Computed values

Pd$_4$EuLaP$_4$ in P4/mmm, #123
functional: r²SCAN
average volume per atom: 17.4 A^3/atom

NaIn3S5 in Pbam
functional: r²SCAN
average volume per atom: 21.5 A^3/atom

La2CoRuO8 in P-1
functional: r²SCAN+U
average volume per atom: 12.8 A^3/atom

InNi$_2$Dy$_2$ in Cmmm, #65
functional: r²SCAN
average volume per atom: 20.0 A^3/atom

IrLiKCl$_6$ in P-31c, #163
functional: r²SCAN+rVV10
average volume per atom: 25.8 A^3/atom

SnPd$_2$Mg$_2$ in P4/mbm, #127
functional: r²SCAN
average volume per atom: 17.9 A^3/atom

Y5Ni2As in I4/mcm
functional: r²SCAN
average volume per atom: 23.0 A^3/atom

Pt$_2$S$_3$ in R-3m, #166
functional: r²SCAN+rVV10
average volume per atom: 18.0 A^3/atom

Zn$_3$Pd$_2$Ir in P4/mmm, #123
functional: r²SCAN
average volume per atom: 13.8 A^3/atom

Ti$_2$CaO$_5$ in Cmcm, #63
functional: r²SCAN
average volume per atom: 12.6 A^3/atom

C$_{12}$H$_{20}$MgN$_2$ in P-1, #2
functional: r²SCAN+rVV10
average volume per atom: 8.7 A^3/atom

C9H15NO7 in P21
functional: r²SCAN+rVV10
average volume per atom: 8.4 A^3/atom

Y4BiAs2Se in P2/m
functional: r²SCAN+rVV10
average volume per atom: 25.9 A^3/atom

In$_5$Mg in C2/m, #12
functional: r²SCAN
average volume per atom: 25.1 A^3/atom

Ac2SnAt2 in R-3m
functional: r²SCAN+rVV10
average volume per atom: 45.6 A^3/atom

MgMn2O4 in Imma
functional: r²SCAN+U
average volume per atom: 10.6 A^3/atom
lab value: MgMn2O4 (I41/amd): volume = 10.88 Å³/atom (diffraction)

Ta$_2$TiGe$_6$ in C222, #21
functional: r²SCAN
average volume per atom: 15.9 A^3/atom

Sc$_2$ErCs$_3$Te$_6$ in C2/m, #12
functional: r²SCAN+rVV10
average volume per atom: 36.3 A^3/atom

In$_{13}$Mg$_3$ in Amm2, #38
functional: r²SCAN
average volume per atom: 24.9 A^3/atom

Au$_2$NaPSe$_4$ in I222, #23
functional: r²SCAN+rVV10
average volume per atom: 25.1 A^3/atom

BaCaTe2 in Pmmn
functional: r²SCAN+rVV10
average volume per atom: 37.6 A^3/atom

HfScCuSe$_4$ in Imma, #74
functional: r²SCAN
average volume per atom: 23.1 A^3/atom

BiMg$_{14}$Ca in Amm2, #38
functional: r²SCAN
average volume per atom: 23.9 A^3/atom

In$_2$RuLi in Fm-3m, #225
functional: r²SCAN
average volume per atom: 16.9 A^3/atom
lab value: volume = 16.69 Å³/atom (diffraction)

CuAg$_4$Cl$_7$ in Cm, #8
functional: r²SCAN+rVV10
average volume per atom: 20.6 A^3/atom

PuCa$_5$S$_6$ in C2/m, #12
functional: r²SCAN
average volume per atom: 23.2 A^3/atom

YPd2Zn4 in P42/mnm
functional: r²SCAN
average volume per atom: 16.6 A^3/atom

Sn$_3$PdSc$_3$ in C2/m, #12
functional: r²SCAN
average volume per atom: 22.3 A^3/atom

PtNi$_2$Y$_2$ in Immm, #71
functional: r²SCAN
average volume per atom: 18.1 A^3/atom

Rh$_2$CoTe$_4$ in C2/m, #12
functional: r²SCAN
average volume per atom: 22.0 A^3/atom

PtPd$_2$Ge$_4$ in C2/m, #12
functional: r²SCAN
average volume per atom: 17.1 A^3/atom

MnCr$_4$V$_5$ in P4/mmm, #123
functional: r²SCAN
average volume per atom: 12.7 A^3/atom